TM gives Hf$_2$ZrTiN$_4$ (No. 187) an atomic volume of 11.2 Å³ per atom.

MACE-MPA-0+D3(BJ) (machine-learned potential) gives Al$_3$As$_2$Sb (No. 44) an atomic volume of 24.4 Å³ per atom.

MS-B86bl gives Ta$_3$Cd (No. 65) an atomic volume of 18.3 Å³ per atom.

r2SCAN meta-GGA predicts that GaAl$_3$P$_3$As (No. 6) has an atomic volume of 21.1 Å³ per atom.

PBEsol+D3(BJ) predicts that SrAgSi$_3$ (No. 107) (-1.2% biaxial strain parallel to (110)) has an atomic volume of 18.3 Å³ per atom.

r2SCAN meta-GGA gives rock-salt YN (No. 225) (uniaxially strained by -1.5% along [001]) an atomic volume of 14.5 Å³ per atom. In the lab, unstrained YN (Fm-3m) shows a volume of 14.50 Å³/atom (diffraction).

r2SCAN meta-GGA gives In$_2$Al$_4$P$_3$As$_3$ (No. 156) (-2% biaxial strain parallel to (0001)) an atomic volume of 22.7 Å³ per atom.

r2SCAN meta-GGA predicts that BaPbF$_2$Br$_2$ (No. 99) has an atomic volume of 23.8 Å³ per atom.

DFT (PBEsol) gives Sn$_3$C$_3$Si$_2$ (No. 156) an atomic volume of 16.5 Å³ per atom.

r2SCAN meta-GGA gives wurtzite BeTe (2 GPa) an atomic volume of 22.0 Å³ per atom.

r2SCAN meta-GGA predicts that CdInGaSe$_2$Te$_2$ (No. 5) has an atomic volume of 31.5 Å³ per atom.

rigid-ion Morse (force field) predicts that ilmenite-type MgSiO$_3$ has an atomic volume of 9.3 Å³ per atom. In experiments on it, the volume is 8.75 Å³/atom (diffraction).